Computed values

Formula  Space group  System  Method  Remark  Result  expt.
In4PAs2Sb  Pmm2  -  GFN1-xTB (tight binding)  -  volume per atom 29.2 Å³/atom  -
CsCl-type MgPd  Pm-3m  +1% uniaxial strain along [001]  AM05  -  lowest ω<sub>opt</sub>(Γ) (< 0 if imaginary) 250.9 cm^-1  -
trigonal LaCrTeO<sub>6</sub>  P-31c, No. 163  +2.25% uniaxial strain along [11-20]  DFT-PBEsol  doubtful: two programs disagree under PBEsol  calculated bandgap energy 1.00 eV  -
cubic MoRh<sub>3</sub>  Pm-3m, No. 221  on the lattice of NbRh3  DFT-r2SCAN  -  calculated bandgap energy 0.00 eV  -
monoclinic InPS<sub>2</sub>Te<sub>2</sub>  C2, No. 5  -3% biaxial strain in the (001) plane  PBE+D3(BJ)  -  average electron effective mass 0.41 m₀  -
B2 CdAu  -  -  DFT-PBE  -  volume per atom 18.8 Å³/atom  volume 18.30 Å³/atom (diffraction)
HfSnS<sub>2</sub>Se<sub>2</sub>  -  nanosheet  DFT-HSE06  -  calculated lowest direct band-gap energy E<sub>dir</sub> 0.895 eV  -
tetragonal SnGeS<sub>2</sub>  P4/mmm, No. 123  -  MACE-MPA-0 (machine-learned potential)  -  volume per atom 22.7 Å³/atom  -